r²SCANh gives trigonal Se (P3221) a volume per atom of 30.0 Å^3/atom. Experiment gives it a volume of 27.10 Å³/atom (diffraction).

revPBE predicts that MoSi2-type OsAl₂ has a ΔE_f of -0.54 eV per atom.

AM05 gives sursassite Mn₂Al₃Si₃O₁₁(OH)₃ a bulk modulus K of 132 GPa.

AM05 predicts that mercury telluride (No. 216) has a rigidity modulus μ of the isotropic aggregate of 15.0 GPa, an effective isotropic Young modulus Y of 39.8 GPa, an isotropic Poisson's ratio of 0.330, an elastic modulus C11 of 50.3 GPa, an elastic modulus C12 of 33.3 GPa and an elastic modulus C13 of 33.3 GPa. Measurements on it find a shear modulus of 14.7 GPa, a Young's modulus of 39.4 GPa (290 K, Hill average from single-crystal stiffnesses), a Poisson's ratio of 0.344 (isotropic average of measured elastic constants), a C11 of 54.8 GPa (zincblende, 290 K) and a C12 of 36.6 GPa (zinc blende, 300 K).

r²SCAN+D4 predicts that half-Heusler hafnium nickel tin has a unit cell dimension a of 6.064 Å. Experimentally, it has a = 6.08 Å (half-Heusler, synchrotron powder XRD).

GGA-PBE gives C14 Laves phase NbFe₂ a unit cell dimension a of 4.789 Å and a length of lattice vector c of 7.892 Å. Measurements on it find a = 4.834 Å (MgZn2 type).

r²SCANh predicts that thio-LISICON Li₄GeS₄ has a calculated energy band gap of 3.64 eV. Measurements on it find a band gap of 4.13 eV (orthorhombic).

PBE0 predicts that CsGeB₃O₇ (No. 33) has a ΔE_f of -2.33 eV per atom.

vdW-DF3-opt2 gives lead tetraborate (No. 31) a volume per atom of 8.6 Å^3/atom. In the lab, it shows a volume of 8.58 Å³/atom (293 K, diffraction).

r²SCAN+rVV10 gives cubic spinel cadmium indate an E_coh of 4.32 eV per atom.

r²SCAN+rVV10 gives orthorhombic perovskite NaOsO₃ (remark: in its own antiferromagnetic order) a total magnetic moment per atom of 0.00 μB per atom.

HSE gives ZnMoO4 (P-1) (remark: of the electrons alone, at long wavelengths) an optical refractive index of 1.80 and an optical anisotropy Δn of 0.0542.

MS2 gives magnesium antimonide (No. 164) a unit cell dimension a of 4.558 Å and a length of lattice vector c of 7.211 Å. Experimentally, it has a = 4.582, c = 7.243 Å (La2O3 type, alpha form).

optB88-vdW gives β-ruthenium tetraphosphide a unit cell dimension a of 4.768 Å, a b of 7.220 Å, a length of lattice vector c of 7.608 Å, a unit cell angle ∠(b, c) of 111.05 °, a β of 90.38 ° and a unit-cell parameter γ of 100.54 °. When it is measured, a = 4.713 Å (diffraction, on the paper's own axes).

G0W0@r²SCAN gives Cs₂PdSe₈ (No. 142) (on the r2SCAN+rVV10 structure) a calculated minimum direct band gap of 2.20 eV.

HSE06+D3 gives β-K3AlF6 (I4/m) a ΔE_f of -3.38 eV per atom. In experiments on K3AlF6 (tetragonal, I41/a), the formation enthalpy is -3326.3 kJ/mol, or -3.4475 eV/atom (298 K).